First-principles data

Crystal & Symmetry & Method & Remark & Calculated VBM–CBM gap [eV] & measured \\
\hline
Mg$_{16}$OSe$_8$S$_7$ & I-42m, No. 121 & r2SCANh & - & 3.54 & - \\
LiTmSiO$_4$ & Pnma, No. 62 & HSE06 & 4f levels left out & 6.68 & - \\
alpha-SnF$_2$ & C2/c, No. 15 & HSE06 & - & 3.80 & - \\
Ca$_4$N$_2$S & Cmcm, No. 63 & GW (G0W0 from r2SCAN) & - & 2.10 & - \\
SrAlSiN$_3$ & Pmc2$_1$, No. 26 & DD-r2SCANH with spin-orbit coupling & - & 5.35 & - \\
NpNiGa$_5$ & P4/mmm, No. 123 & r²SCAN & - & 0.00 & - \\
In5P3Te3 & Pmm2 & HSE06 & - & 0.30 & - \\
La$_4$Zn$_2$O & I4/mmm, No. 139 & r2SCAN+rVV10 & - & 0.00 & - \\
beta-AgVO$_3$ & Cm, No. 8 & HSE06 & - & 2.73 & - \\
BaPtBi & P-6m2 & r2SCAN+rVV10 & - & 0.00 & - \\
Cs$_2$Sn$_2$O$_3$ & Pnma, No. 62 & HSE06 & - & 3.41 & - \\
orthorhombic PbBr$_2$ & - & HSE06 & - & 4.05 & optical gap 3.93 eV (8 K, two-photon excitation spectroscopy) \\